First-principles data

In the lab, C8H16N2O8S2 (P-1) at ambient pressure shows a volume of 9.32 Å³/atom (295 K, diffraction). Within HSE06+D3, triclinic C₈H₁₆N₂O₈S₂ (P1̄, No. 2) (at a pressure of 4.5 GPa) is found to have a volume of 7.9 Å³/atom.
C18H12ClN3O3 (P-1) (at 8 GPa) was studied in MS0, where its calculated smallest direct gap equals 2.162 eV.
Within DFT-PBEsol, tetragonal AuTi₂V (P4₂/mmc, No. 131) is found to have an energy of formation of -0.31 eV/atom.
trigonal Ca₂Cl₆Pb (P3̄1m, No. 162) (ε_biax = -1.5% in the (0001) plane) was studied in HSE06+D3, where its calculated band gap equals 5.15 eV.